At the PBE+D4 level, a neutral sodium vacancy (V_{Na}) (next to 1 Br and 5 Cl) in BrCl5Na6 (C2/m, No. 12) (cell size N_atoms = 36) shows a calculated maximum gap around the Fermi energy of 4.807 eV and a calculated energy gap between occupied and unoccupied states of 0.000 eV.
According to LAK, BiP3Sb4Sr4 (I4mm, No. 107) has a density of states within about 0.4 eV of the Fermi energy of 0.219 states/eV per atom.
At the r²SCAN+rVV10 level, PbCdHgSn2S5 (I4mm) shows a formation enthalpy of -0.5 eV per atom.
At the PBEsol level, Si substituting for Al in La2FeAlO6 (R-3) (1 in 4) (remark: doubtful) shows a calculated maximum gap around the Fermi energy of 0.220 eV and a calculated energy gap between occupied and unoccupied states of 0.000 eV.
At the SevenNet-0 (machine-learned potential) level, Si shows a volume per atom of 20 A^3/atom. Experimentally, Si (Fd-3m) has a volume of 20.02 Å³/atom (300 K, diffraction).
According to PBE+D3(BJ), a two-dimensional structure of Hf3Se5Te (R3, No. 146) (1-layer slab) has an EA of 4.9 eV.
According to r²SCAN+rVV10, a neutral Ni-on-Cu antisite in NiCuAl5 (R3m) (28-atom cell) has a density of states within about 0.4 eV of the Fermi energy of 0.374 states/eV per atom.
At the PBE level, Co2GeSi(001) (P21, No. 4) (9.0 Å thick) shows an electron work function of 4.5 eV.
According to MACE-MPA-0 (machine-learned potential), HfNiGeSi (Pmn21) has a volume per atom of 15 A^3/atom.
According to HSE06@PBE, Cd2HgSTe2 (Imm2, No. 44) has a calculated direct band gap of 0.787 eV.
According to vdW-DF2, As4LaSr2Ta(100) (C2/m, No. 12) (7.1 Å thick) has an electron work function of 1.3 eV.
At the r2SCAN level, Ge(001) (7.1 Å thick hydrogen-passivated film) shows a surface formation energy with respect to the bulk and H2 molecules of 0.628 J/m^2.
According to r²SCAN+D3(BJ), Bi2Ca(001) (Cmcm, No. 63) (4.5 Å thick) (remark: doubtful: it includes the strain energy of another functional's geometry) has an E_surf of 0.6 J/m^2.
At the LDA level, a neutral interstitial fluorine atom (F_{i}) in Ge2SiSn (R3m, No. 160) (32-atom host supercell, chemical potentials taken from the elemental phases) (remark: doubtful: it includes the strain energy of another functional's geometry) shows a formation enthalpy of -2.3 eV.
At the LDA level, C2TaTi(110) (P4/mmm, No. 123) (8.8 Å thick) shows an electron work function of 4.2 eV.
According to PBEsol, YAl2Ge2 (P-3m1) has a density of states within about 0.2 eV of the Fermi energy of 0.306 states/eV per atom.
At the PBEsol level, a (001) film of Sn (about 9 Å thick, with Bi for the outermost Sn) shows a density of states within about 0.2 eV of the Fermi energy of 0.556 states/eV per atom.
At the SevenNet-0 (machine-learned potential) level, a zirconium-for-niobium substitution (Zr_{Nb}) (next to 3 C and 3 N) in CN2Nb2Ta (P3m1, No. 156) (1/8 substitution) shows an energy of substitution of -0.6 eV.
At the rVV10 level, Ge2IrNiPd2(010) (P21/m, No. 11) (3.8 Å thick) shows an electron work function of 5.0 eV.
According to PBE, Al3Bi2GaPSb (Cm, No. 8) (remark: doubtful: it includes the strain energy of another functional's geometry) has a ΔH_mix relative to Ga4PBi2Sb (I-42m) and Al4PBi2Sb (I-42m) of 1.985 meV/atom.
At the PW91 level, a germanium-for-indium substitution (Ge_{In}) in AlInO3 (R3c, No. 161) (1/8 substitution) (remark: doubtful: it includes the strain energy of another functional's geometry) shows an energy of substitution of 1.7 eV.
According to HSE06, a (110)-oriented slab of ClK (ca. 8 Å thick) has a calculated bandgap of 5.3 eV.
At the rev-vdW-DF2 level, a sheet of CdPTe3 (R-3) (2 layers) shows an electron effective mass of 0.11 m_0.
According to PBE+D4, a two-dimensional structure of GaInSSe (R3m, No. 160) (3 layers thick) (remark: doubtful) has an ionization potential of 5.8 eV.
At the PBEsol level, the (10-10) surface of wurtzite GaAs (P63mc) (13.9 Å film) shows an ionization potential of 4.9 eV. In experiments on GaAs (F-43m), the ionisation energy is 5.5 eV (photoemission threshold).
According to PBEsol, As5GaIn4 (R3m, No. 160) (remark: without LO-TO splitting) has an ω_max(Γ) of 249 cm-1. As measured, In0.8Ga0.2As (alloy, F-43m) has a highest zone-centre phonon of 250 cm⁻¹ (far-infrared reflectivity).
According to PBEsol, Cu2Y(100) (Imma, No. 74) (4.2 Å thick) has an E_surf of 1.6 J/m^2.
According to LDA, NbO8Ru2Ta (Immm, No. 71) (remark: doubtful: it includes the strain energy of another functional's geometry) has a formation enthalpy of -2.2 eV per atom.
At the PBEsol level, a tungsten-for-antimony substitution (W_{Sb}) in famatinite-type Cu3SbSe4 (1/4 substitution) shows a density of states within about 0.4 eV of the Fermi energy of 0.343 states/eV per atom.
At the AM05 level, SiSn(010) (Cm, No. 8) (6.3 Å thick hydrogen-passivated film) (remark: doubtful: it includes the strain energy of another functional's geometry) shows a surface formation energy with respect to the bulk and H2 molecules of 0.160 J/m^2.
At the optB88-vdW level, wurtzite MgO (P63mc) shows a volume per atom of 12 A^3/atom. In the lab, MgO (Fm-3m) shows a volume of 9.35 Å³/atom (300 K, diffraction).
At the HSE06@PBE level, alpha-CsF2H shows a calculated direct band gap of 8.748 eV.